Calculated properties

Au3V(1 0 0) surface (space group #129), 9.3 Å film by BEEF-vdW => work function 4.91 eV
SnO2 (stannic oxide) (space group #227), (0 0 1) facet, 11.2 Å film by HSE06@PBE => ionization potential 7.54 eV [experimental value: SnO2 (rutile, P42/mnm): ionisation energy 8.5 eV]
BiAgSr(1 1 0) surface (space group #216), 5.0 Å film by TM => ionization potential 3.38 eV
Al2PdPt2Zr3Mg (space group #8), neutral magnesium antisite on the platinum site, 27-atom cell, from the pure elements by TM (remark: doubtful: it includes the strain energy of another functional's geometry) => formation energy 2.68 eV